Computed values

PET-OMat-S (machine-learned potential) run on tetragonal V2Ru3 (I4/mmm, No. 139) finished: V/N = 13.9 Å^3/atom
HSE06 run on tetragonal VNi (P4/nmm, No. 129) finished: V/N = 11.7 Å^3/atom
r2SCAN run on rhombohedral V4Mo3 (R-3m, No. 166) finished: V/N = 14.2 Å^3/atom
HSE06 run on trigonal Ba2SeH2 (P-3m1, No. 164), external pressure of 4 GPa finished: V/N = 24.7 Å^3/atom
PET-OMat-S (machine-learned potential) run on orthorhombic CoAu2CuSn2 (Immm, No. 71), uniaxial [100] strain of +1.5% (remark: not the ground state) finished: V/N = 18.3 Å^3/atom
PET-OMAD-S (machine-learned potential) run on rhombohedral Ga3Al2NSb4 (R3m, No. 160) finished: V/N = 25.2 Å^3/atom
HSEsol run on cubic MgInBi (F-43m, No. 216) finished: V/N = 28.4 Å^3/atom
PET-MAD-S 1.6 (machine-learned potential) run on rhombohedral In3GaAlP5 (R3m, No. 160) finished: V/N = 23.5 Å^3/atom
MACE-MPA-0 (machine-learned potential) run on Ni5Si (Cmmm) finished: V/N = 10.8 Å^3/atom
rSCAN run on tetragonal W4Al3 (I4/mmm, No. 139) finished: V/N = 15.4 Å^3/atom
PET-OMAD-S (machine-learned potential) run on cubic MgIr2In (Fm-3m, No. 225) finished: V/N = 15.6 Å^3/atom
PET-OMat-S+D3(BJ) (machine-learned potential) run on tetragonal Mg2AuGaSe4 (I-42m, No. 121) finished: V/N = 25.1 Å^3/atom
rSCAN run on tetragonal ordered Sn0.5Ge0.5O2 (I-4m2, No. 119) finished: V/N = 12.0 Å^3/atom
LAK run on tetragonal BaPdSnSi2 (I4mm, No. 107) finished: V/N = 23.5 Å^3/atom
PBEsol run on monoclinic Sr2GeO4 (strontium orthogermanate) (P2_1/c, No. 14) finished: V/N = 14.7 Å^3/atom
HSE06 run on tetragonal PtNiAgAl3 (P4mm, No. 99) finished: V/N = 14.2 Å^3/atom
PBEsol run on Ca8N4Se (F-43m) finished: V/N = 22.4 Å^3/atom
BLYP run on W5Ag (Cmmm), +2% biaxial strain in the (001) plane finished: V/N = 17.4 Å^3/atom
PBEsol+D3(BJ) run on trigonal GaAlSeS (P3m1, No. 156), (0001) plane strained biaxially by -3% finished: V/N = 21.1 Å^3/atom
LDA+U run on cubic CaZn (Pm-3m, No. 221) finished: V/N = 22.3 Å^3/atom
r2SCAN run on rhombohedral Ti2V3Ni (R-3m, No. 166) finished: V/N = 14.1 Å^3/atom
HSE12+SOC run on monoclinic Ti2TaCu3 (P2/m, No. 10) finished: V/N = 14.5 Å^3/atom
PBEsol run on monoclinic Ta5Zr (P2/m, No. 10) finished: V/N = 18.3 Å^3/atom
PET-OMat-S+D3(BJ) (machine-learned potential) run on monoclinic LiHgCl3 (C2/m, No. 12) finished: V/N = 24.5 Å^3/atom
r2SCAN run on InAl4PAs4 (R3m), +1.5% uniaxial strain along [0001] finished: V/N = 23.6 Å^3/atom
LDA run on calcite-type cadmium carbonate, external pressure of 6 GPa finished: V/N = 10.4 Å^3/atom; vs measured: CdCO3 (R-3c) at ambient pressure: volume = 11.39 Å³/atom (diffraction)
LDA run on orthorhombic CaZn2Al2 (Fmmm, No. 69) finished: V/N = 18.0 Å^3/atom
PBEsol run on TiVC (I41md) finished: V/N = 11.7 Å^3/atom
BEEF-vdW run on orthorhombic Rh3AsP (I2_12_12_1, No. 24), (100) plane strained biaxially by +2.4% finished: V/N = 15.4 Å^3/atom
LDA run on rock salt germanium selenide (Fm-3m, No. 225) finished: V/N = 20.9 Å^3/atom; vs measured: GeSe (Pnma): volume = 22.57 Å³/atom (diffraction)
r2SCAN run on tetragonal Al4C2SSe (I-4, No. 82) finished: V/N = 15.8 Å^3/atom
PET-OMAD-S (machine-learned potential) run on tetragonal LaAgSi (I4_1md, No. 109) finished: V/N = 22.9 Å^3/atom